Simulation summary

* Au2ReBr2Cl4 (space group P21212): r2SCAN+rVV10 average volume per atom 25.1 Å3/atom
* monoclinic Y₃Ni₂Ge₄ (space group C2/m, monoclinic): r²SCAN average volume per atom 18.8 Å3/atom
* monoclinic Pb₂SnIF₅ (space group Cm, monoclinic): optB86b-vdW average volume per atom 19.7 Å3/atom
* orthorhombic Ba₂BiInS₅ (space group Cmc2₁, orthorhombic): r2SCAN+rVV10 average volume per atom 27.2 Å3/atom [observed: volume = 27.36 Å³/atom (293 K, diffraction)]